Calculated properties

Compound; Symmetry; Case; experiment; Functional; Remark; Result
BaY7Mo8F48; R-3; -; -; r²SCAN; the magnetic order is undecided; net moment 0.17 μB/atom
Ca₂TiRuO₆ (001); P2₁/c; -; -; r²SCAN; -; surface energy 1.37 J/m2
pyrochlore Er₂Sn₂O₇; -; -; -; HSE06 with spin-orbit coupling where it matters, over all directions; without spin-orbit coupling; mean electron mass 0.35 m_e
TiTc₂Sb (210); Fm-3m; -; -; GGA-PBEsol; -; work function 4.22 eV
MoAs₂O₇; P2₁/c; -; -; r²SCAN; -; energy of formation -1.57 eV/atom
HfCuGa; P6₃/mmc; -; -; r²SCAN; -; "shear modulus 81 GPa; Young's modulus 203 GPa"
MgSb₂O₆; P-31m; -; MgSb2O6 (P42/mnm): formation enthalpy = -1733 kJ/mol (at 298 K, from the Gibbs energy and entropy); r²SCAN; -; energy of formation -1.88 eV/atom
Zn₇CrHf₈F₄₈; C2/m; -; -; PBE0; the magnetic order is undecided; net moment 0.06 μB/atom
NiRuS₄; P2₁/c; He at an interstitial site; -; r²SCAN; -; "binding energy of one added He atom -2.27 eV; volume that one added He atom takes up 7.3 Å³; change of the cell's net moment with one He atom added 0.00 μB"
Cu₁₆Cd₇ZnSi₈S₃₂; Cm; gap: HSE06, wavelength: 589, thickness: 500; -; r2SCAN with independent particles and HSE06's gap, at 589 nm; -; "refractive index at 589 nm, if that lies below the direct gap 2.60; birefringence at 589 nm, if that lies below the direct gap 0.063"
kanonaite (MnAlSiO₅); -; -; -; r2SCANh; -; "theoretical least direct gap 3.37 eV; density 3.46 g/cm³; energy above competing phases -17 meV/atom"
BaCu₃Sn₄O₁₂; Im-3; -; -; r2SCAN+U; -; "largest atomic moment 0.71 μB; magnetisation 0.15 T; lead of parallel spins over the best other order 1 meV per magnetic atom"
Ba2In; Pnma; -; -; r²SCAN; -; volume 44.7 Å³/atom
ZnHfN₂; P3m1; -; -; r2SCAN+rVV10; -; mean electron mass 1.05 m_e
Pb31WSe32; Fmm2; -; -; r2SCAN+rVV10; -; "shear modulus 24 GPa; Young's modulus 63 GPa"
SiTeS; P21/c; -; -; HSE; -; energy of formation -0.41 eV/atom
Bi₂NiO₆; P4₂/mnm; -; -; r2SCAN+U+rVV10; -; "density 8.47 g/cm³; energy above competing phases 17 meV/atom"
ZnSiSbP; I2₁2₁2₁; -; -; r²SCAN; -; net moment 0.00 μB/atom
Ca₁₆CuSi₇O₃₂ (111); P1; -; -; r²SCAN; -; surface energy 0.95 J/m2
Fe₂Co₃Ge; P-3m1; face: (1 0 4); -; RPBE; on (10−14); "potential of zero charge in RPBE -0.19 V; double layer's capacitance in RPBE 18.1 μF/cm²"
HfNi4Pd; F-43m; (110) surface, no spin; -; GGA-PBEsol; -; work function 4.38 eV
VSCl (201); C2/m; -; -; r2SCAN+rVV10; -; surface energy 0.31 J/m2
NaLi2AsO4; Pmn21; -; -; r2SCAN+rVV10; -; volume 11.2 Å³/atom
BaAs₃ (001); C2/m; -; -; r2SCAN+rVV10; -; work function 2.20 eV
Ca₃Cu₈Sn₄ (10-10); P6₃mc; slab: large; -; RPBE; -; "adsorption energy of H by RPBE -0.54 eV; adsorption energy of O by RPBE -1.68 eV; adsorption energy of H less that of O by RPBE 1.14 eV"
Tm₂S₃; P2₁/m; -; -; DD-RSH-CAM; 4f levels left out; theoretical excess of the least direct gap over the band gap by DD-RSH-CAM 0.00 eV
Hf7Zn6; I4/mmm; -; -; r²SCAN; -; energy of formation -0.23 eV/atom
Al₂SiTe; I-42d; -; -; r²SCAN; -; electronic permittivity by r2SCAN 9.71
NbP; I4₁md; O at an interstitial site; -; GGA-PBEsol; -; "binding energy of one added O atom 1.35 eV; volume that one added O atom takes up 9.2 Å³; change of the cell's net moment with one O atom added 0.00 μB"
2H-CuAlO2; P63/mmc; -; CuAlO2 (delafossite 3R, R-3m): hole mass = 0.9 m_e (single crystal, in the basal plane, 300 K, ARPES); r2SCAN+rVV10, averaged at 300 K; -; mean hole mass 3.37 mₑ
Fe₃CoGa (010); Cm; -; -; r²SCAN; -; work function 4.74 eV
rock-salt KCl; -; -; -; r²SCAN; -; net moment 0.00 μB/atom